First-principles data

crystal & symmetry & case & theory & remark & result & lab value \\
\hline
cubic perovskite CsCaCl3 & Pm-3m & - & PBEsol & - & formation energy per atom -2.35 eV per atom & - \\
orthorhombic LaScO3 & Pnma & - & HSE06 & - & formation energy per atom -3.69 eV per atom & - \\
NdB4 & P4/mbm & - & optB86b-vdW & - & formation energy per atom -0.60 eV per atom & formation enthalpy -266 kJ/mol (give or take 0.016, at 298 K) \\
ZrSnS3 & Pnma & - & r2SCAN+rVV10 & - & a 9.303 Å; cell length b 3.728 Å; c-axis length 13.830 Å & a = 9.188, b = 3.717, c = 13.839 Å (295 K, diffraction, on the paper's own axes) \\
Nb3Se5Cl7 & P21/m & - & PBE & it relaxed far from the starting structure & a 9.131 Å; cell length b 12.645 Å; c-axis length 8.575 Å; angle between the a and c axes 106.37 degrees & - \\
matlockite-type barium fluoride chloride & - & - & BEEF-vdW & - & bulk modulus B 36 GPa & bulk modulus 62 GPa \\
orthorhombic dicobalt silicide & - & - & HSEsol & in its own antiferromagnetic order & magnetic moment 0.00 μ_B/atom & - \\
KV2O4(IO3)3 & Ima2 & on the r2SCAN structure & PBE0 & - & calculated energy gap 3.54 eV & - \\
wurtzite copper(I) hydride & - & - & r2SCAN+D3 & - & isotropic shear modulus 38.2 GPa; E_iso 104 GPa; ν (polycrystalline) 0.363; elastic constant C11 177 GPa; elastic constant C12 102 GPa; elastic constant C13 101 GPa & - \\
RbBiGeS4 & P21/c & - & r2SCAN+rVV10 & - & formation energy per atom -0.77 eV per atom & - \\
CaSi2B2O8 & Pnma & - & r2SCANh & - & high-frequency dielectric constant 2.64 & - \\
B2 IrAl & Pm-3m & - & rev-vdW-DF2 & - & a 3.004 Å & a = 2.983 Å (CsCl type) \\
kesterite CZGS & I-4 & - & r2SCAN0 & - & calculated minimum direct energy gap 3.05 eV & band gap 2.07 eV (300 K, optical transmission) \\
CsCdInTe3 & C2/c & - & vdW-DF3-opt2 & - & formation energy per atom -0.61 eV per atom & - \\
fluorite-type strontium chloride & Fm-3m & - & BEEF-vdW, with its ensemble's spread & - & formation energy per atom -2.70 eV per atom & formation enthalpy -828.9 kJ/mol (cubic, 298 K) \\
Pb3Bi(PO4)3 & Cc & - & LDA & - & V/N 14.2 Å³ per atom & - \\
tetragonal thallium monoselenide & I4/mcm & - & PBEsol & - & longitudinal acoustic velocity (v_L) 2.32 km s⁻¹; transverse sound speed c_T 1.26 km s⁻¹; characteristic Debye temperature Θ 137 K & Debye temperature 180 K (tetragonal) \\
monoclinic gallium(II) telluride & C2/m & - & revPBE+D3 & - & a 16.883 Å; cell length b 4.087 Å; c-axis length 10.249 Å; angle between the a and c axes 102.00 degrees & a = 17.404, b = 4.077, c = 10.456 Å (on the paper's own axes) \\
Bi2MoO6 & P21/c & - & r²SCAN & - & formation energy per atom -1.74 eV per atom & - \\
MoF5 & C2/m & - & PBE+U & it relaxed far from the starting structure & a 10.442 Å; cell length b 14.878 Å; c-axis length 6.117 Å; angle between the a and c axes 87.44 degrees & a = 9.65, b = 14.245, c = 5.31 Å (293 K, powder XRD, on the paper's own axes) \\
Ba2GaSe4 & P21/c & - & HSEsol & - & formation energy per atom -1.65 eV per atom & - \\
ilmenite-type manganese(II) titanate & - & - & r2SCAN+D4 & the highest of several in any direction; with HSE06's ε∞ & ν_LO(Γ) 774 1/cm & - \\
Li4GeS4 & Pnma & - & HSEsol & - & formation energy per atom -1.18 eV per atom & - \\
rutile nickel difluoride & P42/mnm & - & BEEF-vdW & - & formation energy per atom -1.86 eV per atom & formation enthalpy -651.4 kJ/mol (298 K) \\